crystal, space group, system, measured, theory, result
GeSi3, Cm, -, -, SCAN, harmonic mean of the directional hole effective masses 0.276 mₑ
Tl2SiSe3, P-1, -, "density = 6.49 g/cm³ (triclinic, X-ray density), a = 6.875, b = 6.866, c = 8.731 Å (X-ray diffraction, on the paper's own axes)", PBEsol, density 6.640 g/cm3; avg. NN distance r_NN 2.542 Å; lattice parameter a 6.554 Å; b 6.569 Å; lattice constant c 8.400 Å; mean distance between the silicon site and the 4 closest atoms 2.297 Å
ordered Si2.25Ge0.75N4, P1, (100)-plane biaxial strain: -1.5%, -, PBE, strain energy E_s 6.835 meV per atom; mean in-plane stress σ_∥ (positive = tensile) -6.580 GPa
LiBiMoO6, Imma, -, -, PET-MAD-S 1.6+D3(BJ) (machine-learned potential), average volume per atom 16 Å³/atom